Simulation summary

With rev-vdW-DF2, we obtain for AlB2-type TiB2 (P6/mmm) a formation energy of -1.09 eV atom⁻¹. In experiments on it, the formation enthalpy is -328 kJ/mol (298 K, calorimetry). Calculations on cubic AgZr$_{2}$ intermetallic (Fd-3m, No. 227) with PBE yield a formation energy of 0.04 eV atom⁻¹. With SevenNet-0 (machine-learned potential), we obtain for trigonal Li$_{3}$In$_{2}$ intermetallic (P-3m1, No. 164) a formation energy of -0.20 eV atom⁻¹. Experimentally, Li3In2 (R-3m) has a formation enthalpy of -130.5 kJ/mol (298 K, solution calorimetry in liquid tin). Calculations on LiGaSSe (P3m1) with PBE+D3(BJ) yield a formation energy of -0.69 eV atom⁻¹. With SCAN, we obtain for cubic barium zirconium hafnium oxide (Ba$_{2}$ZrHfO$_{6}$) (Fm-3m, No. 225) a formation energy of -3.73 eV atom⁻¹. With PBE, we obtain for ScGa3C (Pm-3m) a formation energy of 0.52 eV atom⁻¹. With PBEsol, we obtain for β-tritin tetranitride a formation energy of 0.12 eV atom⁻¹. With PBE, we obtain for orthorhombic magnesium aluminum zirconium oxide (MgAl$_{2}$ZrO$_{6}$) (Pmma, No. 51) (ordered Pmma structure with 67% unlike-atom pairs) (remark: doubtful: it includes the strain energy of another functional's geometry) a formation energy of -2.92 eV atom⁻¹. With LDA, we obtain for orthorhombic PtGa$_{4}$ intermetallic (Fmmm, No. 69) (remark: doubtful: it relaxed to a cell whose proportions differ from the given one's by over 8%) a formation energy of -0.30 eV atom⁻¹. Calculations on orthorhombic hafnium titanium niobium nitride (Hf$_{3}$Ti$_{2}$NbN$_{6}$) (Amm2, No. 38) with PET-MAD-S 1.6 (machine-learned potential) yield a formation energy of -1.82 eV atom⁻¹. With r2SCAN+rVV10, we obtain for hexagonal boron nitride (P-6m2, No. 187) (remark: doubtful: it includes the strain energy of another functional's geometry) a formation energy of -1.45 eV atom⁻¹. In experiments on BN (phase not stated), the formation enthalpy is -252 kJ/mol, or -1.31 eV/atom (298 K). With PBEsol, we obtain for trigonal HgCd$_{5}$Se$_{2}$Te$_{4}$ (P3m1, No. 156) a formation energy of -0.37 eV atom⁻¹. With PW91, we obtain for cubic potassium iron sulfide (KFe$_{2}$S$_{6}$) (Fd-3m, No. 227) (remark: not the ground state; doubtful: it includes the strain energy of another functional's geometry) a formation energy of -0.20 eV atom⁻¹. Calculations on HfGeO4 (Pmn21) with PBE yield a formation energy of -2.53 eV atom⁻¹. Calculations on B2 cobalt monoaluminide (Pm-3m, No. 221) with PBEsol yield a formation energy of -0.63 eV atom⁻¹. Experimentally, it has a formation enthalpy of -110 kJ/mol (thermochemical measurement). With PBE, we obtain for tetragonal trilithium tantalate (I4/mmm, No. 139) a formation energy of -2.49 eV atom⁻¹. Calculations on La2ZnSnO6 (R-3) with LDA yield a formation energy of -2.74 eV atom⁻¹. Calculations on trigonal sodium silver bromide (NaAgBr$_{2}$) (P3m1, No. 156) with vdW-DF2 yield a formation energy of -1.32 eV atom⁻¹. Calculations on monoclinic TiSiN$_{2}$O (Cc, No. 9) with revPBE (remark: doubtful: it includes the strain energy of another functional's geometry) yield a formation energy of -1.49 eV atom⁻¹. Calculations on rhombohedral IrCu$_{5}$ intermetallic (R-3m, No. 166) with PBE yield a formation energy of 0.45 eV atom⁻¹. With SCAN, we obtain for cubic perovskite potassium lead tribromide (Pm-3m, No. 221) a formation energy of -1.41 eV atom⁻¹. With PBEsol, we obtain for orthorhombic iron tin fluoride (FeSnF$_{4}$) (Cmmm, No. 65) (remark: doubtful: it includes the strain energy of another functional's geometry) a formation energy of -1.94 eV atom⁻¹. With WC, we obtain for CsRbHfCl6 (F-43m) (remark: doubtful: it includes the strain energy of another functional's geometry) a formation energy of -2.07 eV atom⁻¹. Calculations on orthorhombic lanthanum palladium cobalt silicide (La$_{2}$PdCoSi$_{4}$) (Amm2, No. 38) with r2SCAN+rVV10 (remark: doubtful: it includes the strain energy of another functional's geometry) yield a formation energy of -0.72 eV atom⁻¹. With PET-MAD-S 1.6 (machine-learned potential), we obtain for AuCu3-type lanthanum tristannide a formation energy of -0.59 eV atom⁻¹. As measured, it has a formation enthalpy of -0.6571 eV/atom. Calculations on tetragonal strontium scandium tantalum oxide (Sr$_{2}$ScTaO$_{6}$) (P4/mmm, No. 123) with PBEsol yield a formation energy of -3.21 eV atom⁻¹. With r²SCAN, we obtain for orthorhombic B$_{3}$N$_{2}$P (Imm2, No. 44) (remark: doubtful: it includes the strain energy of another functional's geometry) a formation energy of -0.59 eV atom⁻¹. Calculations on In3ScO6 (R32) with PBEsol yield a formation energy of -2.14 eV atom⁻¹. Calculations on hexagonal Zn$_{2}$Br$_{3}$I (P-6m2, No. 187) with SevenNet-0 (machine-learned potential) yield a formation energy of -0.72 eV atom⁻¹. Calculations on orthorhombic bismuth titanium indium oxide (Bi$_{2}$TiInO$_{6}$) (Amm2, No. 38) with PBEsol yield a formation energy of -1.73 eV atom⁻¹. Calculations on tetragonal Mg$_{2}$AgSn$_{2}$ intermetallic (I4$_{1}$/amd, No. 141) with SevenNet-0 (machine-learned potential) (remark: doubtful: it relaxed to a cell whose proportions differ from the given one's by over 8%) yield a formation energy of -0.14 eV atom⁻¹. With PBE, we obtain for orthorhombic Al$_{3}$PNSb (Imm2, No. 44) a formation energy of -0.35 eV atom⁻¹.